Computed values

| crystal | space group | system | functional | remark | result | experiment |
|---|---|---|---|---|---|---|
| Nb2RuMo | C2/m | - | DFT (r2SCAN) | - | average of the 8 shortest interatomic distances from the Ru site 2.760 Å | - |
| Ti2ZnGe3 | Amm2 | - | r2SCAN+SOC | - | average volume per atom 15.7 Å³/atom | - |
| ScHfMo4 | F-43m | - | HISS | - | lowest optical phonon frequency at Γ (imaginary shown as negative) 145.8 cm^-1 | - |
| BaSrSb | P4/nmm | - | DFT (PBEsol) | - | lowest optical phonon frequency at Γ (imaginary shown as negative) -37.98 cm^-1 | - |
| VO | P4/nmm | shear strain of +2.25% between the [100] and [001] directions | MACE-MPA-0 (machine-learned potential) | doubtful: it relaxed to a cell whose proportions differ from the given one's by over 8%; without LO-TO splitting | ω_max(Γ) 301 cm^-1 | - |
| CsHgInBr6 | P312 | - | MS-B86bl | doubtful | directional harmonic mean hole mass ⟨1/m_h*⟩⁻¹ 4.921 m_e | - |
| InGaAl2N4 | C2/m | - | PET-MAD-S 1.6+D3(BJ) (machine-learned potential) | - | average volume per atom 9.5 Å³/atom | - |
| CsHO | Cmc21 | - | AFQMC | - | E_coh per atom 3.410 eV atom⁻¹ | - |
| CoCuSn2 | I-4m2 | - | DFT (LDA) | - | heat of formation 0.25 eV atom⁻¹ | - |
| Al2LaZn3 | P6/mmm | - | r2SCAN-L | - | average volume per atom 18.6 Å³/atom | - |
| NiPSe3 | C2/m | +3.6% biaxial strain in the (001) plane, other dimensions held | rVV10 | not the ground state; without LO-TO splitting | ω_max(Γ) 440 cm^-1 | - |
| MgScZr2N | P4/mmm | - | PET-MAD-S 1.6 (machine-learned potential) | without LO-TO splitting | ω_max(Γ) 533 cm^-1 | - |
| CsRbH2S2 | Pm | ε_biax = +1.5% in the (100) plane | PET-OMat-S (machine-learned potential) | - | average volume per atom 30.8 Å³/atom | - |
| LaIrPoO6 | P312 | - | PET-MAD-S 1.6 (machine-learned potential) | without LO-TO splitting | ω_max(Γ) 625 cm^-1 | - |
| WOF3 | Cmcm | - | r2SCAN+rVV10 | - | average volume per atom 12.3 Å³/atom | - |
| Nb3Sc2Zn | P4/mmm | - | vdW-DF3-opt2 | - | heat of formation 0.09 eV atom⁻¹ | - |
| MgTlO6I | P312 | - | DFT (PBEsol) | without LO-TO splitting | ω_max(Γ) 680 cm^-1 | - |
| In2GaAlSb2P2 | P1 | - | HISS+SOC | - | theoretical energy gap 1.58 eV | - |
| LiScAuTl | F-43m | - | DFT (PBEsol) | - | bulk modulus 88 GPa | - |
| GeSi9C2 | Pmm2 | +2.4% uniaxial deformation along [100] | DFT (PBEsol) | - | theoretical energy gap 0.00 eV | - |
| BaGa2O4 | P21 | lattice parameters set to SrGa2O4 values | DFT (PBEsol) | - | ε(0) 9.1 | - |
| HfNb3Ru2N6 | P3m1 | - | PET-OMAD-S (machine-learned potential) | without LO-TO splitting | ω_max(Γ) 637 cm^-1 | - |
| GeSiC2 | R3m | at 10 GPa | r2SCAN+D3(BJ) | - | average volume per atom 11.0 Å³/atom | - |
| Ba4TeSe3 | R-3m | - | PET-MAD-S 1.6+D3(BJ) (machine-learned potential) | - | lowest optical phonon frequency at Γ (imaginary shown as negative) 47.60 cm^-1 | - |
| Si | Ia-3 | +0.5% biaxial strain in the (111) plane | LAK | - | average volume per atom 18.8 Å³/atom | unstrained Si (Ia-3): volume 18.26 Å³/atom (diffraction) |
| rhombohedral perovskite LaAlO3 | - | -1.6% uniaxial deformation along [0001] | MS1 | - | strain-induced change in total energy 3.519 meV per atom; σ (uniaxial, tension positive) -6.178 GPa | - |
| CaC2-II | - | - | hybrid DFT (HSE06) | - | theoretical min. direct gap 4.003 eV | - |
| MgZn3CdTe5 | P1 | - | DFT (LDA) | doubtful: it includes the strain energy of another functional's geometry | E_mix (ref. MgZn4Te5 and MgCd4Te5, both I-4) 1.397 meV per atom | - |
| PdAl2 | Fm-3m | ε_biax = +3.6% in the (001) plane | DFT (r2SCAN) | without LO-TO splitting | ω_max(Γ) 316 cm^-1 | - |
| SrNiRuGe2 | I-4m2 | - | DFT (PBEsol) | - | resistivity ρ at 300 K 19.9 uOhm cm | - |
| YCd5 | F-43m | - | hybrid DFT (HSE06) | - | N(E) within ~0.2 eV of E_F 0.359 states/eV per atom | - |
| Sr2Mg2HfScAu4 | C222 | - | optPBE-vdW | - | average volume per atom 24.8 Å³/atom | - |